Simulation summary

Task: estimate the r2SCAN meta-GGA result for trigonal AlO6SbSi (P3).
Answer: calculated min. direct gap 2.18 eV

Task: estimate the r2SCAN+U result for CoInO3 (P63mc).
Answer: ρ 6.53 g/cc and decomposition energy ΔE_d (compound minus competing phases) 115 meV/atom

Task: estimate the r2SCAN meta-GGA result for rhombohedral Br3C2I3Rb8 (R-3m).
Answer: average volume per atom 39.3 Å³ per atom

Q: What does r2SCAN meta-GGA give for monoclinic In2O5Ru (C2/c)?
A: The ρ is 7.25 g/cc, the decomposition energy ΔE_d (compound minus competing phases) is 115 meV/atom and the crystal binding energy relative to isolated atoms is 4.65 eV atom⁻¹.

Q: What does DFT (PBEsol) give for a (100)-oriented surface of tetragonal KMoNbO6 (P4bm)?
A: The surface energy γ is 0.57 J/m^2.

Task: estimate the r2SCAN+rVV10 fit to orders, Monte Carlo result for orthorhombic Cr2SSe2 (Pbcn).
Answer: Curie temperature from exchange parameters fitted to energies of magnetic configurations 362 K

Task: estimate the r2SCAN meta-GGA result for rhombohedral La3O4 (R-3m).
Answer: E_f -3.43 eV atom⁻¹

Q: What does HSE06 hybrid DFT give for KBaTaReO6 (F-43m)?
A: The calculated min. direct gap is 1.51 eV, the ρ is 8.23 g/cc and the decomposition energy ΔE_d (compound minus competing phases) is 32 meV/atom.

Task: estimate the r2SCAN+rVV10 result for Sn2GeO4 (P21/c).
Answer: average volume per atom 14.6 Å³ per atom

Q: What does r2SCAN+rVV10 give for monoclinic AuITaTe4W (C2/m) (spin-restricted)?
A: The E_f is -0.17 eV atom⁻¹.

Q: What does r2SCAN+rVV10 give for monoclinic O8SnSrTa2 (C2/c) (spin-restricted)?
A: The average volume per atom is 12.6 Å³ per atom.

Q: What does r2SCAN meta-GGA give for cubic Al2OY6 (Fm-3m)?
A: The largest atom-resolved magnetic moment is 0.07 μ_B, the J_s is 0.00 T and the magnitude of the spin polarisation of the Fermi-level density of states is 0.00 %.

Task: estimate the r2SCAN meta-GGA result for orthorhombic Pd4Si3 (Pnma) (spin-restricted).
Answer: E_f -0.52 eV atom⁻¹

Q: What does r2SCAN meta-GGA give for orthorhombic C2V3 (Fddd)?
A: The ρ is 5.72 g/cc, the crystal binding energy relative to isolated atoms is 6.44 eV atom⁻¹ and the DOS at the Fermi level is 0.676 per eV per atom.

Q: What does r2SCAN+rVV10 give for triclinic MgRu3Sb3 (P1)?
A: The magnetic moment per atom is 0.00 Bohr magnetons per atom.

Q: What does r2SCAN meta-GGA give for trigonal AlGaInMnO6 (P31m)?
A: The ρ is 5.74 g/cc, the decomposition energy ΔE_d (compound minus competing phases) is 84 meV/atom and the crystal binding energy relative to isolated atoms is 5.16 eV atom⁻¹.

Task: estimate the r2SCAN meta-GGA result for monoclinic DyN2Zr3 (P21/c).
Answer: ρ 7.43 g/cc, decomposition energy ΔE_d (compound minus competing phases) 59 meV/atom and DOS at the Fermi level 0.45 per eV per atom

Task: estimate the r2SCAN meta-GGA result for VCoRuSi (F-43m).
Answer: ρ 8.14 g/cc, decomposition energy ΔE_d (compound minus competing phases) 18 meV/atom, crystal binding energy relative to isolated atoms 5.63 eV atom⁻¹ and DOS at the Fermi level 0.31 per eV per atom

Task: estimate the r2SCAN+rVV10 result for orthorhombic CGaN3Zn (Pmn21).
Answer: calculated min. direct gap 3.13 eV

Q: What does r2SCAN+U give for triclinic CrO6Sc2Zn (P-1)?
A: The calculated min. direct gap is 0.75 eV.

Q: What does r2SCAN+rVV10 give for monoclinic In5S4Sc (C2/m)?
A: The average volume per atom is 24.7 Å³ per atom.

Task: estimate the UppASD on a fit to orders in HSE06 result for tetragonal BaCuFeO5Tm (P4mm) (couplings: orders-hse06, transition: Néel, kelvin: 300).
Answer: maximum spin-wave frequency at 300 K 74.4 THz, spectral width of the highest-frequency magnon peak at 300 K 3.9 THz and Néel temperature used in the spin-dynamics simulation 732 K

Q: What does HSE06 hybrid DFT give for monoclinic AlO4W (C2/m)?
A: The calculated band gap is 2.34 eV.

Task: estimate the r2SCAN+U result for monoclinic CoO4PdSr2 (Pc).
Answer: magnetic moment per atom 0.00 Bohr magnetons per atom

Q: What does r2SCAN+rVV10 give for orthorhombic Cr2SnTe5 (Cmcm)?
A: The magnetic moment per atom is 0.65 Bohr magnetons per atom.

Q: What does HSE06 hybrid DFT give for triclinic B4ClIO8Pr2 (P1) (remark: 4f levels left out)?
A: The calculated band gap is 3.79 eV.

Q: What does the RPA on the volume (on r2SCAN's orbitals) give for monoclinic H2N2O4Si3 (C2/c)?
A: The RPA atomic volume is 11.20 Å³ per atom.

Q: What does DD-r2SCANH with spin-orbit coupling give for chalcopyrite As2CdSi?
A: The calculated band gap is 1.46 eV.
Experimentally, it has a band gap of 1.55 eV (chalcopyrite, 298 K, direct).

Task: estimate the revTPSS result for HfMnP (Pnma).
Answer: magnetic moment per atom 0.64 Bohr magnetons per atom
Experimentally, HfMnP (Pnma) has a saturation moment per atom of 0.6667 μB (orthorhombic TiNiSi-type, 2 K, magnetometry).

Task: estimate the r2SCAN meta-GGA result for a (001)-oriented surface of tetragonal FeMn2N2 (I4/mmm).
Answer: surface energy γ 1.15 J/m^2

Q: What does r2SCAN meta-GGA give for CrSnS3 (R3c)?
A: The ρ is 4.45 g/cc, the decomposition energy ΔE_d (compound minus competing phases) is 125 meV/atom, the crystal binding energy relative to isolated atoms is 3.75 eV atom⁻¹ and the DOS at the Fermi level is 0.54 per eV per atom.

Task: estimate the HSE06 hybrid DFT result for orthorhombic Cu3LiMn5O12 (I212121) (remark: the magnetic order is undecided).
Answer: magnetic moment per atom 0.71 Bohr magnetons per atom